Q: What does DFT (r2SCAN) give for Si at the As position (SiAs) (site 5 of 5) in barium gallium arsenide Ba7Ga4As9 (space group Pmmn, no. 59) (sublattice concentration 1/18) (remark: doubtful)?
A: The electronic density of states near the Fermi level (within about 0.4 eV) is 0.145 states/eV per atom.

Task: estimate the DFT (PBE) result for W at the Ti position (WTi) (site 1 of 2) in tantalum titanium niobium carbide TaTiNb2C2 (space group P3m1, no. 156) (with 25% tungsten).
Answer: electronic density of states near the Fermi level (within about 0.4 eV) 0.523 states/eV per atom

Q: What does DFT (LDA) give for Zn at the Mn position (ZnMn) in half-Heusler MnPtSn (sublattice concentration 1/8)?
A: The electronic density of states near the Fermi level (within about 0.4 eV) is 0.561 states/eV per atom, the degree of spin polarisation around EF is -14.62 %, the net magnetic moment of the simulation cell (spin only) is 25.13 μB and the maximum local spin moment is 3.588 μB.

Q: What does DFT (PBEsol) give for In at the Ti position (InTi) in titanium iridium oxide TiIrO4 (space group P-42_1m, no. 113) (sublattice concentration 1/4)?
A: The electronic density of states near the Fermi level (within about 0.4 eV) is 0.384 states/eV per atom.

Q: What does DFT (PBE) give for B at the C position (BC) (next to 3 Hf and 3 Ti) in hafnium titanium carbide Hf2TiC3 (space group P-3m1, no. 164) (sublattice concentration 1/12)?
A: The electronic density of states near the Fermi level (within about 0.4 eV) is 0.188 states/eV per atom.

Q: What does DFT (PBEsol) give for fcc Ru?
A: The electronic density of states near the Fermi level (within about 0.4 eV) is 1.063 states/eV per atom, the isotropically averaged Drude plasma energy is 10.70 eV and the (ρλ)_avg over directions is 3.468 10⁻¹⁶ Ω m².
Experiment gives Ru (P63/mmc) a product of resistivity and mean free path of 5.06 10⁻¹⁶ Ω m² (film, by Fuchs' model, Fuchs-Sondheimer fit of resistivity against thickness).

Q: What does DFT (PBE) give for a neutral Co interstitial in IrCoSi4 (space group R-3m) (24-atom cell)?
A: The electronic density of states near the Fermi level (within about 0.4 eV) is 0.338 states/eV per atom.

Q: What does DFT (PBE) give for the neutral Be vacancy (VBe) (site 3 of 3) in intermetallic Be10HfZr (space group P6/mmm, no. 191) (periodic cell with 36 atoms)?
A: The electronic density of states near the Fermi level (within about 0.4 eV) is 0.300 states/eV per atom.